First-principles data

When monoclinic YCd$_4$O(BO$_3$)$_3$ [Cm, no. 8] is calculated with r2SCAN+D4, the formation energy is -2.3 eV/atom. We ran HSEsol on orthorhombic Cs$_2$CuNbSe$_4$ [Fddd, no. 70] and found that its calculated least direct gap is 2.93 eV. When BaV2O5(SeO3) (Pnma) is measured, a = 13.929, b = 5.379, c = 8.985 Å (296 K, diffraction, on the paper's own axes). When orthorhombic BaV$_2$O$_5$(SeO$_3$) [Pnma, no. 62] is calculated with vdW-DF-cx, the lattice constant a is 13.863 Å, the lattice constant b is 5.378 Å and the lattice constant c is 8.946 Å. When ErVO4 (I41/amd) is measured, the C33 is 313 GPa (Brillouin scattering), the C44 is 50.1 GPa (Brillouin scattering) and the C66 is 17.7 GPa (Brillouin scattering). When zircon ErVO$_4$ is calculated with r2SCAN+D4, the elastic constant C33 is 340 GPa, the elastic constant C44 is 51.8 GPa and the elastic constant C66 is 20.6 GPa.